Simulation summary

We ran r2SCAN on a random alloy of SrMo0.5Cr0.5O4 [I41/a] and found that its ΔHf is -2.65 eV atom⁻¹.
When MnLaSbO [P4/nmm] is calculated with r2SCAN, the ΔHf is -2.02 eV atom⁻¹.
We ran r2SCAN on MgSe2O5 [Pbcn] and found that its ΔHf is -1.42 eV atom⁻¹.
We ran r2SCAN on AgCuHgSiSe4 [I-4] and found that its ΔHf is -0.33 eV atom⁻¹.
We ran r2SCAN on Au2AgF8 [P21/c] and found that its ΔHf is -1.24 eV atom⁻¹.
When a random alloy of Ga0.633Ir0.367N [P63mc] is calculated with r2SCAN (remark: Its Ir was calculated without spin, though such an ion may have a moment. In our three tests the state with spin was the lower, so these values may be a wrong state's), the ΔHf is 0.04 eV atom⁻¹.
We ran r2SCAN on AgTi2 [I4/mmm] and found that its ΔHf is -0.04 eV atom⁻¹. In experiments on AgTi2 (I4/mmm), the formation enthalpy is -6.901 kJ/mol, or -0.02384 eV/atom (powder, direct synthesis calorimetry).
We ran r2SCAN on a configurationally random alloy of Nb1−xAux (x = 0.75) [Im-3m] (remark: The cell didn't keep the structure that is given, since it was strained by 20%, so its values are those of a distorted form) and found that its ΔHf is -0.04 eV atom⁻¹.
When a configurationally random alloy of MoxCr1−xSi2 (x = 0.5) [P6222] is calculated with r2SCAN, the ΔHf is -0.32 eV atom⁻¹.
We ran r²SCAN+rVV10 on OsCsP [P4/nmm] and found that its ΔHf is -0.43 eV atom⁻¹.
When a random alloy of Zn0.875Mg0.125Al2O4 [Fd-3m] is calculated with r2SCAN, the ΔHf is -2.94 eV atom⁻¹.
When ilmenite-type SnTiO3 is calculated with r²SCAN+rVV10, the ΔHf is -2.59 eV atom⁻¹.
We ran r²SCAN+rVV10 on HfNb2Te6 [C2/m] and found that its ΔHf is -0.62 eV atom⁻¹.
We ran r²SCAN+rVV10 on SnGaICl4 [C2/m] and found that its ΔHf is -1.14 eV atom⁻¹.
We ran r²SCAN+U on a configurationally random alloy of SrVxRu1−xO3 (x = 0.75) [Pm-3m] and found that its ΔHf is -2.75 eV atom⁻¹.
We ran r2SCAN on a configurationally random alloy of GaxB1−xN (x = 0.923) [F-43m] and found that its ΔHf is -0.63 eV atom⁻¹.
We ran r²SCAN+rVV10 on IrCrTe4 [C2/m] and found that its ΔHf is -0.30 eV atom⁻¹.
We ran r2SCAN on a configurationally random alloy of (InxDy1−x)2O3 (x = 0.75) [Ia-3] and found that its ΔHf is -2.34 eV atom⁻¹.
We ran r2SCAN on a configurationally random alloy of AlP1−xNx (x = 0.077) [F-43m] and found that its ΔHf is -0.75 eV atom⁻¹.
We ran r²SCAN+rVV10 on a configurationally random alloy of Hf(S1−xOx)2 (x = 0.064) [P-3m1] and found that its ΔHf is -1.91 eV atom⁻¹.
We ran r²SCAN+rVV10 on SrCu [R-3m] and found that its ΔHf is -0.05 eV atom⁻¹.
When a configurationally random alloy of Ru1−xCox (x = 0.5) [P63/mmc] is calculated with r2SCAN, the ΔHf is 0.17 eV atom⁻¹.
We ran r2SCAN on a configurationally random alloy of BaSrZnWO6 [Fm-3m] (remark: The cell didn't keep the structure that is given, since the atoms of one kind of site moved 0.11 Å together, so its values are those of a distorted form) and found that its ΔHf is -2.70 eV atom⁻¹.
We ran r2SCAN on ScY3O6 [R-3] and found that its ΔHf is -3.87 eV atom⁻¹.
When a configurationally random alloy of AgInxGa1−xSe2 (x = 0.75) [I-42d] is calculated with r²SCAN+rVV10, the ΔHf is -0.50 eV atom⁻¹.
We ran r2SCAN on NbInBa2O6 [Fm-3m] and found that its ΔHf is -2.90 eV atom⁻¹.
We ran r²SCAN+rVV10 on SrTl2GeO4 [Pmn21] and found that its ΔHf is -1.80 eV atom⁻¹.
We ran r2SCAN on a configurationally random alloy of Ba2Y0.75Tm0.25RuO6 [Fm-3m] and found that its ΔHf is -2.76 eV atom⁻¹.
When ZrCu2S3 [P21/m] is calculated with r²SCAN+rVV10, the ΔHf is -0.95 eV atom⁻¹.
We ran r2SCAN on a configurationally random alloy of CuInxSc1−xO2 (x = 0.5) [R-3m] and found that its ΔHf is -1.95 eV atom⁻¹.
When AgYBaTe3 [Cmcm] is calculated with r²SCAN+rVV10, the ΔHf is -1.49 eV atom⁻¹.
When MoY3O6 [R-3] is calculated with r²SCAN+U, the ΔHf is -3.47 eV atom⁻¹.